1. LiMgPtSb [F-43m, No. 216]: rMS-RPBEl average volume per atom 17 Å^3/atom
2. CoNi2Si2 [I4/mmm]: DFT (PBEsol) average volume per atom 12 Å^3/atom
3. Br2ClCs2ISn [Pm, No. 6]: DFT (PBEsol) average volume per atom 45 Å^3/atom
4. Mn5Rh [Amm2, No. 38]: r2SCAN meta-GGA average volume per atom 11 Å^3/atom
5. Al2CrFe5 [I4/mmm, No. 139], under uniaxial strain of +1.2% in the [001] direction: DFT-LDA average volume per atom 11 Å^3/atom
6. C20H17N3O3 [P1, No. 1], under an applied pressure of 4 GPa: rVV10 (remark: doubtful: the cell isn't fully relaxed) average volume per atom 8 Å^3/atom; vs experiment: C20H17N3O3 (P1) at ambient pressure: volume 10.45 Å³/atom (293 K, diffraction)
7. Nb7Ti [I4/mmm]: HSEsol average volume per atom 17 Å^3/atom
8. Co4Hf3V [P4/mmm, No. 123]: DFT-LDA (remark: doubtful) average volume per atom 14 Å^3/atom
9. Ge2AlTaO6 [R-3]: rev-vdW-DF2 average volume per atom 14 Å^3/atom
10. Sn2SiGe2 [R3m], -1.2% biaxial strain in the (0001) plane: DFT (PBEsol) average volume per atom 26 Å^3/atom
11. AlCu3GaHf2Ni [P3m1, No. 156], biaxially strained by +1.5% in the (0001) plane: PET-OMat-S (machine-learned potential) average volume per atom 15 Å^3/atom
12. Ca5P8 [C2/m, No. 12]: DFT (PBEsol) average volume per atom 22 Å^3/atom
13. CoPd5 [R32], -2% biaxial strain in the (0001) plane: SevenNet-0 (machine-learned potential) average volume per atom 15 Å^3/atom
14. AlCoFeGaNi2Ti2 [Pmm2, No. 25]: SevenNet-0 (machine-learned potential) average volume per atom 13 Å^3/atom
15. MgSe4Te2Zn5 [P31m, No. 157]: SevenNet-l3i5 (machine-learned potential) average volume per atom 26 Å^3/atom
16. AuPt3Sn8 [R-3, No. 148]: r2SCAN meta-GGA average volume per atom 24 Å^3/atom
17. AgCuSn6 [R-3, No. 148]: HSE06 hybrid DFT average volume per atom 25 Å^3/atom
18. Mn8Pt [I4/mmm, No. 139]: DFT (PBEsol) average volume per atom 11 Å^3/atom
19. Br3HSi [P6_3, No. 173]: r2SCAN+D3(BJ) average volume per atom 30 Å^3/atom
20. Mg3OSi [Imma, No. 74]: r2SCAN meta-GGA average volume per atom 15 Å^3/atom
21. AsBa2Ge2P3 [C2, No. 5], under uniaxial strain of +0.8% in the [001] direction: DFT (PBEsol) average volume per atom 26 Å^3/atom
22. AlB2-type WB2 [P6/mmm]: r2SCAN meta-GGA average volume per atom 9 Å^3/atom; vs experiment: volume 8.03 Å³/atom (diffraction)
23. Ru2NiAl [Fm-3m], -0.5% biaxial strain in the (001) plane: optPBE-vdW average volume per atom 13 Å^3/atom
24. AlCo3Nb2 [P4/mmm, No. 123], biaxially strained by +1.5% in the (110) plane: DFT (PBEsol) average volume per atom 13 Å^3/atom
25. F3HLi4 [Pm-3m, No. 221], under uniaxial strain of -0.75% in the [111] direction: HSE06 hybrid DFT average volume per atom 8 Å^3/atom
26. InO4Ta [Cmcm, No. 63], biaxially strained by -0.8% in the (001) plane: optB88-vdW average volume per atom 15 Å^3/atom; vs experiment: unstrained InO4Ta (P2/c): volume 11.98 Å³/atom (diffraction)
27. LaNaO6Sn2 [P4/mmm, No. 123]: DFT (PBEsol) average volume per atom 13 Å^3/atom
28. CaCo3CuB [P6/mmm], +1.5% biaxial strain in the (0001) plane: DFT (PBEsol) average volume per atom 12 Å^3/atom
29. YTaN2O [Pmc21], at 10 GPa: DFT (PBEsol) average volume per atom 12 Å^3/atom
30. Ge3HfO8 [P-1, No. 2], P-1 chemical order, 41% hetero-pairs: DFT (PBEsol) average volume per atom 10 Å^3/atom
31. Pt5PbGe [P4/mmm]: HISS average volume per atom 17 Å^3/atom
32. ordered Sn1.5Si1.5C4 [R3m, No. 160]: r2SCAN meta-GGA average volume per atom 12 Å^3/atom